Calculated properties

GaBAl4N6 (space group Cm) by r²SCAN+D3(BJ)-ATM => hole effective mass (harmonic mean over directions) 0.657 m_e, highest zone-center phonon frequency of the computed cell 820.6 cm-1, enthalpy of mixing ΔH_mix from the Imm2 end members GaAl2N3 and BAl2N3 26.03 meV atom⁻¹
V3N (space group P6322) by HSEsol => calculated energy gap 0.00 eV [observed: V3N (phase not stated): band gap = 0 eV (metallic, no gap)]
MgCd4SeTe4 (space group R3m) by r²SCAN50 => mean atomic volume 32.8 Å³/atom
FeCa2O3 (space group Immm) by HSE06 (remark: doubtful) => calculated energy gap 1.74 eV
Pt2Nb (space group I4/mmm) by PBEsol => mean atomic volume 15.9 Å³/atom [observed: Pt2Nb (Immm): volume = 15.60 Å³/atom (diffraction)]
CuPtMo2 (space group Pmm2) by LDA => mean atomic volume 14.0 Å³/atom
VWCu2 (space group Cmmm) by r2SCAN => EPC constant λ 0.864, conduction-electron mean free path at 300 K 2.973 nm
ZnMg4Se5 (space group R3m), at 3 GPa by r2SCAN => lowest zone-centre optic mode frequency (negative when imaginary) 31.59 cm-1, one-third of the trace of the high-frequency dielectric tensor 4.640, n_avg (long-wavelength limit, mean over directions) 2.154, birefringence (ne − no) -0.030
AlGa3N2P2 (space group P3m1), on the lattice of Ga3AlN2As2 by PBEsol (remark: without LO-TO splitting) => top zone-centre optical mode 555 cm-1
CdCu2SiS4 (space group Pmn21), +1.5% uniaxial strain along [010] by SevenNet-0 (machine-learned potential) => mean atomic volume 19.7 Å³/atom [observed: unstrained CdCu2SiS4 (Pmn21): volume = 19.24 Å³/atom (diffraction)]
Ga2Fe2RhCo3 (space group Fmmm) by r²SCAN+rVV10 => ΔEf -0.28 eV atom⁻¹
Hg4SiGe3 (space group Pmm2) by PBEsol => electronic DOS in a window of about ±0.2 eV centered on the Fermi energy 0.498 states/eV per atom
HgMgBe2Se4 (space group I-4) by r2SCAN => me* 0.21 m_e
Sn4GeSe5 (space group R-3m) by LDA => ΔEf -0.41 eV atom⁻¹
AlGaAg2S4 (space group I-4) by LDA => hole effective mass (harmonic mean over directions) 0.480 m_e, GH 22.89 GPa, isotropic Young's modulus in the Voigt–Reuss–Hill (VRH) scheme 62.86 GPa, second-order elastic constant C11 104.5 GPa, second-order elastic constant C12 74.68 GPa
Ga2Rh3Nb (space group P4/mmm) by PBEsol => lowest zone-centre optic mode frequency (negative when imaginary) 96.34 cm-1